DFT results

K$_{4}$TaBiSb$_{2}$O$_{12}$ [I4/mmm, No. 139] / SevenNet-l3i5 (machine-learned potential) / formation energy: -1.69 eV per atom
TaSnS$_{2}$Se$_{2}$ [P3m1, No. 156] / DFT (LDA) (remark: doubtful: it includes the strain energy of another functional's geometry) / formation energy: -0.66 eV per atom
ZrSn$_{2}$S$_{3}$Se$_{3}$ [Cm, No. 8] / MACE-MPA-0+D3(BJ) (machine-learned potential) / formation energy: -0.78 eV per atom
InGaSSe [R3m, No. 160], 2D form, thickness 1 layer / PBE+D3 (remark: doubtful: it includes the strain energy of another functional's geometry) / formation energy: -0.53 eV per atom
La$_{2}$InScO$_{6}$ [R3, No. 146] / optB88-vdW / formation energy: -3.35 eV per atom
Ba$_{4}$SnPbO$_{8}$ [Cmmm, No. 65] / SevenNet-l3i5 (machine-learned potential) / formation energy: -2.16 eV per atom
InTe [I4/mcm] / SevenNet-0 (machine-learned potential) / formation energy: -0.32 eV per atom; vs lab value: formation enthalpy = -0.369 eV/atom (298.15 K, direct synthesis in a calorimetric bomb)
NaLi$_{5}$S$_{6}$ [Amm2, No. 38] / DFT (r2SCAN) (remark: doubtful: it includes the strain energy of another functional's geometry) / formation energy: -1.03 eV per atom
IrPdGe [P4/nmm, No. 129] / DFT-PBEsol (remark: doubtful: it includes the strain energy of another functional's geometry) / formation energy: -0.24 eV per atom
Ga$_{2}$AlSb$_{3}$ [Imm2, No. 44] / DFT-PBE / formation energy: -0.16 eV per atom
HfMoWTiO8 [Pm] / SCAN (remark: doubtful: it includes the strain energy of another functional's geometry) / formation energy: -2.75 eV per atom
HfSnO$_{4}$ [I4$_{1}$/amd, No. 141] / DFT-PBEsol (remark: doubtful: it includes the strain energy of another functional's geometry) / formation energy: -2.44 eV per atom
ordered Mo$_{0.5}$W$_{0.5}$Si$_{2}$ [Cmmm, No. 65] / DFT-PBEsol / formation energy: -0.53 eV per atom
Cd$_{2}$ZnTe$_{3}$ [Cmc2$_{1}$, No. 36] / MACE-MPA-0 (machine-learned potential) / formation energy: -0.49 eV per atom
ordered Hf$_{0.75}$Ti$_{0.25}$O$_{2}$ [C222, No. 21] / DFT-PBE (remark: doubtful: it includes the strain energy of another functional's geometry) / formation energy: -3.45 eV per atom
Ta2W3Mo [Cmm2] / PET-OMat-S (machine-learned potential) / formation energy: -0.04 eV per atom
NbW2S5Se [Cm] / rev-vdW-DF2 (remark: doubtful: it includes the strain energy of another functional's geometry) / formation energy: -1.01 eV per atom
alpha-quartz silica / DFT-PBE / formation energy: -2.80 eV per atom; vs lab value: formation enthalpy = -910.94 kJ/mol (alpha, 298 K)
GaAl$_{3}$Sb$_{3}$As [Amm2, No. 38] / optB88-vdW (remark: doubtful: it includes the strain energy of another functional's geometry) / formation energy: -0.28 eV per atom
LiMgF$_{3}$ [Cmcm, No. 63] / DFT-PBEsol / formation energy: -3.25 eV per atom
Hf$_{2}$ZrSi$_{3}$N$_{8}$ [P1, No. 1] / DFT-PBE (remark: doubtful: it includes the strain energy of another functional's geometry) / formation energy: -1.20 eV per atom
Mo$_{2}$Pt$_{3}$Au$_{3}$ [P4mm, No. 99] / DFT-PBE / formation energy: 0.23 eV per atom
Pb5S3SeTe [R3m] / DFT (r2SCAN) (remark: doubtful: it includes the strain energy of another functional's geometry) / formation energy: -0.63 eV per atom
Sr$_{4}$Sb$_{4}$BiP$_{3}$ [I4mm, No. 107] / LAK (remark: doubtful: it includes the strain energy of another functional's geometry) / formation energy: -0.64 eV per atom